First-principles data

ordered Sn0.5Ge0.5 in F222 was studied in PBE, where its average DOS within approximately ±0.2 eV of the Fermi level equals 0.477 states/eV per atom. Within PET-OMat-S (machine-learned potential), pyrite-type ruthenium diselenide is found to have a cell volume per atom of 18.0 Å³ per atom. When RuSe2 (Pa-3) is measured, the volume is 17.42 Å³/atom (diffraction).